First-principles data

DFT (PBE) run on Rh7Ni2Zn3C3 (Pmma) finished: volume = 12 A^3/atom
SevenNet-l3i5 (machine-learned potential) run on Ge4S3Se5 (C2), (001) in-plane biaxial strain of +2% finished: volume = 29 A^3/atom
PET-OMat-S (machine-learned potential) run on Heusler FeCo2In (Fm-3m), P = 3 GPa finished: volume = 13 A^3/atom; vs experimental value: FeCo2In (Fm-3m) at ambient pressure: volume 11.67 Å³/atom (diffraction)
PET-OMat-S+D3(BJ) (machine-learned potential) run on HfTiI8 (P2), uniaxial strain ε = -1% along [010] finished: volume = 38 A^3/atom
PBE+D3(BJ) run on VSn2S2Se4 (Cm), +0.75% biaxial strain in the (001) plane finished: volume = 23 A^3/atom
SevenNet-l3i5 (machine-learned potential) run on TiNbC2 (R-3m) finished: volume = 11 A^3/atom
DFT (PBE) run on CoPt2NiSi4 (Pm), -2% uniaxial strain along [001] finished: volume = 14 A^3/atom
DFT-LDA run on Sn (I4/mmm) finished: volume = 36 A^3/atom; vs experimental value: Sn (I41/amd): volume 27.05 Å³/atom (diffraction)
DFT (PBE) run on Sr5Si3 (I4/mcm), (001) in-plane biaxial strain of +1.5% finished: volume = 33 A^3/atom; vs experimental value: unstrained Sr5Si3 (I4/mcm): volume 32.17 Å³/atom (298 K, diffraction)
r2SCAN meta-GGA run on K2TiWO6 (P4/mmm) finished: volume = 12 A^3/atom
MACE-MPA-0 (machine-learned potential) run on Ca2FeMoBi4 (P-4m2), P = 1.5 GPa finished: volume = 26 A^3/atom
DFT (PBEsol) run on V2PtNiSi2 (R3m) finished: volume = 15 A^3/atom
DFT-LDA run on Ga5AlN6 (Pm) finished: volume = 11 A^3/atom
DFT (PBE) run on Tm4Fe3Al16 (P4/mmm) finished: volume = 17 A^3/atom
DFT (PBEsol) run on NbP (I41md) finished: volume = 16 A^3/atom
Stillinger-Weber (force field) run on Zn2SSe (P-4m2), (001) in-plane biaxial strain of +1% finished: volume = 22 A^3/atom
DFT (PBEsol) run on InGaAlSb3 (P3m1), +1% uniaxial strain along [1-100] finished: volume = 31 A^3/atom
MACE-MPA-0 (machine-learned potential) run on PbSi3C2Ge2 (P3m1) finished: volume = 17 A^3/atom
GFN1-xTB (tight binding) run on SiC (R-3m) finished: volume = 12 A^3/atom; vs experimental value: SiC (R3m): volume 10.33 Å³/atom (diffraction)
r2SCAN meta-GGA run on delafossite CuAlO2 (R-3m) finished: volume = 10 A^3/atom; vs experimental value: volume 10.04 Å³/atom (diffraction)
DFT (PBEsol) run on TiHf2NbO8 (Pmmm), (100) in-plane biaxial strain of +2.4% finished: volume = 12 A^3/atom
EAM (force field) run on Co3Ni4Cu (P4mm), uniaxial strain ε = -2% along [100] finished: volume = 11 A^3/atom
MACE-MPA-0 (machine-learned potential) run on KCoF3 (P4/mmm), P = 3 GPa finished: volume = 14 A^3/atom; vs experimental value: KCoF3 (Pm-3m) at ambient pressure: volume 13.49 Å³/atom (diffraction)
DFT (PBEsol) run on NiCu5 (C2/m) finished: volume = 11 A^3/atom
PET-MAD-S 1.6 (machine-learned potential) run on BaPbZr2O6 (Pmm2), (001) in-plane biaxial strain of +3% finished: volume = 15 A^3/atom
DFT (PBEsol) run on BaPbTi2O6 (Amm2), P = 9 GPa finished: volume = 12 A^3/atom
DFT (PBE) run on HAlO2 (Pmn21) finished: volume = 7 A^3/atom; vs experimental value: volume 7.05 Å³/atom (diffraction)
DFT (PBE) run on Ti4MoC5 (R-3m), +1.5% uniaxial strain along [0001] finished: volume = 10 A^3/atom
DFT (PBEsol) run on LuAuGe (P6_3mc), uniaxial strain ε = +0.5% along [0001] finished: volume = 20 A^3/atom; vs experimental value: unstrained LuAuGe (P63mc): volume 19.68 Å³/atom (diffraction)
rev-vdW-DF2 run on ScAlO3 (R3m), +1% uniaxial strain along [11-20] finished: volume = 11 A^3/atom; vs experimental value: unstrained ScAlO3 (Pnma): volume 9.30 Å³/atom (283 K, diffraction)
RPBE run on BaPdNiAs2 (I-4m2), +1% biaxial strain in the (110) plane finished: volume = 23 A^3/atom
DFT (PBEsol) run on Pt6GeSi2 (P31m), (0001) in-plane biaxial strain of +2.25% (remark: doubtful: the cell's symmetry or starting geometry may have kept it from a lower structure) finished: volume = 15 A^3/atom